Simulation summary

WMoS2Se2 [No. 156], biaxially strained by +1.5% in the (0001) plane
functional: PBE+D3(BJ)
volume: 19.0 Å³/atom

GaN, biaxially strained by +2% in the (0001) plane
functional: Stillinger-Weber (force field)
volume: 11.8 Å³/atom
experiment: unstrained GaN (P63mc): volume 11.52 Å³/atom (diffraction)

Ti3VSi8 [No. 38], biaxially strained by -1.6% in the (001) plane
functional: PET-OMat-S (machine-learned potential)
volume: 13.8 Å³/atom

GeAs2S2Te2 [No. 8]
functional: r2SCAN meta-GGA
volume: 28.0 Å³/atom